{"formula": "Na2Te", "sg": "Fm-3m", "xc": "DD-r2SCANH with spin-orbit coupling", "theoretical bandgap [eV]": 3.66}
{"formula": "MgS", "sg": "F-43m", "xc": "HSE06", "theoretical bandgap [eV]": 4.57}
{"formula": "Cs2CaO2", "sg": "Ibam, No. 72", "xc": "DD-r2SCANH with spin-orbit coupling", "theoretical bandgap [eV]": 4.87}
{"formula": "vanadium phosphorus trisulfide", "sg": "R-3, No. 148", "xc": "r2SCAN+rVV10", "theoretical bandgap [eV]": 1.63}
{"formula": "RbCa2InBr6", "sg": "P2_1/m, No. 11", "xc": "HSE06", "theoretical bandgap [eV]": 4.36}
{"formula": "BaB5C", "sg": "P4mm, No. 99", "xc": "PBE", "theoretical bandgap [eV]": 0.00}
{"formula": "cesium hexafluorostannate(IV)", "sg": "Fm-3m, No. 225", "xc": "HSE06", "theoretical bandgap [eV]": 8.16}
{"formula": "La4Fe3O12", "sg": "P2/m, No. 10", "xc": "r2SCAN+U", "theoretical bandgap [eV]": 0.00}
{"formula": "CaAlGeH", "sg": "R-3m, No. 166", "xc": "HSE06", "theoretical bandgap [eV]": 0.58}
{"formula": "CsFe2As2", "sg": "I4/mmm, No. 139", "xc": "r2SCAN+rVV10", "theoretical bandgap [eV]": 0.00, "lab value": "band gap = 0 eV (a metal, no gap)"}
{"formula": "Na2ZnIn2S5", "sg": "C2/m, No. 12", "xc": "HSE06", "theoretical bandgap [eV]": 1.57}
{"formula": "CdSb2", "sg": "I4122", "xc": "HSE06", "theoretical bandgap [eV]": 0.41}
{"formula": "Rb2InBr5", "sg": "I4mm, No. 107", "xc": "HSEsol", "theoretical bandgap [eV]": 3.65}
{"formula": "Sr4Lu6O13", "sg": "P2_1/m, No. 11", "xc": "r2SCANh", "theoretical bandgap [eV]": 4.81}
{"formula": "AgNbCl6", "sg": "R-3, No. 148", "xc": "r2SCAN+rVV10", "theoretical bandgap [eV]": 1.64}
{"formula": "Ra6Sb2Se3", "sg": "C2/m, No. 12", "xc": "HSE06", "theoretical bandgap [eV]": 0.74}
{"formula": "TlSb2O6", "sg": "P-31m, No. 162", "xc": "r2SCAN", "theoretical bandgap [eV]": 0.00}
{"formula": "La2MnO4", "sg": "Cmce, No. 64", "xc": "r2SCAN+U", "theoretical bandgap [eV]": 1.60}
{"formula": "CrSiP2N6", "sg": "C2/c, No. 15", "xc": "r2SCAN", "theoretical bandgap [eV]": 0.37}
{"formula": "lutetium oxide hydroxide", "sg": "P2_1/m, No. 11", "xc": "HSE06", "theoretical bandgap [eV]": 5.61}
{"formula": "BaMg2Sb2", "sg": "P-3m1, No. 164", "xc": "HSE06", "theoretical bandgap [eV]": 1.37}
{"formula": "TiTaCo2", "sg": "Fm-3m, No. 225", "xc": "PBE", "theoretical bandgap [eV]": 0.00}
{"formula": "RbGeF3", "sg": "R3m, No. 160", "xc": "PBE", "theoretical bandgap [eV]": 4.15}
{"formula": "Na2LiBe3As3", "sg": "R3m, No. 160", "xc": "r2SCAN+rVV10", "theoretical bandgap [eV]": 0.72}